{"compound": "Sn2MgCaO6", "space_group": "No. 31", "system": "with the lattice vectors of CaMgTi2O6", "method": "HSE06", "calculated VBM–CBM gap [eV]": 4.9}
{"compound": "USnO4", "space_group": "I41/amd", "method": "PBEsol+U", "calculated VBM–CBM gap [eV]": 0.9}
{"compound": "WSr3O6", "space_group": "No. 225", "system": "with the lattice vectors of Ba3WO6", "method": "HSE06@PBE", "calculated VBM–CBM gap [eV]": 4.4}
{"compound": "zincblende MgSe", "system": "shear strain of +3.38% between the [001] and [110] directions", "method": "HSE06", "calculated VBM–CBM gap [eV]": 3.5, "experiment": "unstrained MgSe (zinc blende, F-43m): band gap 4.05 eV (300 K)"}
{"compound": "SnSSe", "space_group": "No. 3", "method": "HSE06+D3(BJ)", "calculated VBM–CBM gap [eV]": 1.3, "experiment": "SnSSe (alloy, P-3m1): band gap 1.59 eV (nanostructure, diffuse reflectance)"}
{"compound": "Au5Mg", "space_group": "No. 189", "method": "HSE12", "calculated VBM–CBM gap [eV]": 0.0}
{"compound": "PbGeSi", "space_group": "No. 164", "method": "r²SCAN", "calculated VBM–CBM gap [eV]": 0.0}
{"compound": "NaLi2Ba3SbBi2", "space_group": "No. 44", "method": "r²SCAN", "calculated VBM–CBM gap [eV]": 0.9}
{"compound": "Au6CsFrSe4", "space_group": "No. 12", "system": "(010) biaxial strain, ε = +0.8%", "method": "HSE06", "calculated VBM–CBM gap [eV]": 3.0}
{"compound": "Cu2Ta", "space_group": "No. 71", "method": "HSE06", "calculated VBM–CBM gap [eV]": 0.0}
{"compound": "Ba3SrTaNbO9", "space_group": "P3m1", "system": "+3% biaxial strain in the (0001) plane", "method": "evGW@r2SCAN", "calculated VBM–CBM gap [eV]": 5.2}
{"compound": "TiCdRb2O4", "space_group": "No. 82", "system": "with the lattice vectors of K2CdTiO4", "method": "vdW-DF3-opt2", "calculated VBM–CBM gap [eV]": 3.2}
{"compound": "SnCd2K2Rb2Si", "space_group": "No. 38", "method": "HLE16", "calculated VBM–CBM gap [eV]": 0.6}
{"compound": "alpha-PbO", "system": "shear strain of +4.5% between the [100] and [001] directions", "method": "optB86b-vdW", "calculated VBM–CBM gap [eV]": 1.2, "experiment": "unstrained PbO (P4/nmm): band gap 1.94 eV (300 K, optical absorption)"}
{"compound": "AlRbSbH", "space_group": "No. 186", "method": "HSE06", "calculated VBM–CBM gap [eV]": 2.4}
{"compound": "Ga5InAg", "space_group": "No. 123", "method": "PBEsol", "calculated VBM–CBM gap [eV]": 0.0}
{"compound": "CoIrPt4Al8", "space_group": "C2/m", "system": "-0.8% biaxial strain in the (010) plane", "method": "HSE06", "calculated VBM–CBM gap [eV]": 0.0}
{"compound": "CoZrLiSi", "space_group": "No. 216", "system": "with the lattice vectors of LiZrIrSi", "method": "LDA (VWN)", "calculated VBM–CBM gap [eV]": 1.1}
{"compound": "AgCr6Se8", "space_group": "No. 148", "method": "HSE06", "calculated VBM–CBM gap [eV]": 0.0}
{"compound": "Pb2BaTe3", "space_group": "No. 164", "system": "(0001) biaxial strain, ε = +0.5%", "method": "rMS-RPBEl", "calculated VBM–CBM gap [eV]": 1.4}
{"compound": "ZnMn2W", "space_group": "No. 123", "method": "HSE12", "calculated VBM–CBM gap [eV]": 0.0}
{"compound": "PbGeSO6", "space_group": "No. 149", "method": "HSE06", "calculated VBM–CBM gap [eV]": 4.6}
{"compound": "Al4Ga2P3Sb3", "space_group": "No. 115", "system": "ordering with P-4m2 symmetry, 22% of pairs unlike", "method": "PBE0-1/3", "calculated VBM–CBM gap [eV]": 2.2}
{"compound": "PbGaPt10", "space_group": "No. 47", "method": "r²SCAN", "calculated VBM–CBM gap [eV]": 0.0}
{"compound": "Ga2Sb2STe5", "system": "atomically thin sheet", "method": "PBEsol", "calculated VBM–CBM gap [eV]": 0.0}
{"compound": "YbKBr3", "space_group": "No. 221", "method": "GAM", "remark": "4f levels left out", "calculated VBM–CBM gap [eV]": 3.6}
{"compound": "stannite ZnCu2GeSe4", "space_group": "No. 121", "method": "GAM", "calculated VBM–CBM gap [eV]": 0.0, "experiment": "ZnCu2GeSe4 (tetragonal): band gap 1.63 eV"}
{"compound": "cubic FeBaO3", "space_group": "No. 221", "system": "under uniaxial strain of -2.4% in the [111] direction", "method": "PBEsol", "calculated VBM–CBM gap [eV]": 0.0}
{"compound": "polar orthorhombic HfO2", "space_group": "No. 29", "system": "under uniaxial strain of -2.25% in the [001] direction", "method": "HSE06", "calculated VBM–CBM gap [eV]": 6.1, "experiment": "HfO2 (phase not stated): band gap 5.6 eV (approximate, gate dielectric)"}
{"compound": "RbV2S2O", "space_group": "P4/mmm", "system": "on the lattice of CsV2S2O", "method": "PBEsol+DMFT", "calculated VBM–CBM gap [eV]": 0.0}
{"compound": "SnLi4SiS6", "space_group": "No. 1", "system": "under uniaxial strain of +3% in the [100] direction", "method": "HSE06", "calculated VBM–CBM gap [eV]": 3.5}
{"compound": "Ni7Mo", "space_group": "No. 225", "system": "(001) biaxial strain, ε = -3%", "method": "PBEsol+DMFT", "calculated VBM–CBM gap [eV]": 0.0}